First-principles data

WC gives Ga2AlN3 [Cc] a calculated widest gap in the density of states around EF of 2.703 eV and a calculated energy gap between occupied and unoccupied states of 2.703 eV. In the lab, Ga2AlN3 (alloy, P63mc) shows a band gap of 4.09 eV (film, photoluminescence peak).
r²SCAN gives ordered Mg0.25Cd0.75Se0.5Te0.5 [Cmm2] a lattice parameter along the a axis of 8.934 Å, a lattice constant b of 8.939 Å and a c of 6.291 Å.
GW (G0W0@r²SCAN) gives a freestanding sheet of ordered GeSe0.5Te0.5 [Pmc21] (2 layers) (remark: doubtful: the cells may differ in a second way, such as a distortion that only some of them made, so their differences needn't come from the stated change) a calculated band gap of 0.89 eV.
HSE predicts that BaHf2O5 [C2/m] has a calculated widest gap in the density of states around EF of 5.214 eV and a calculated energy gap between occupied and unoccupied states of 5.214 eV.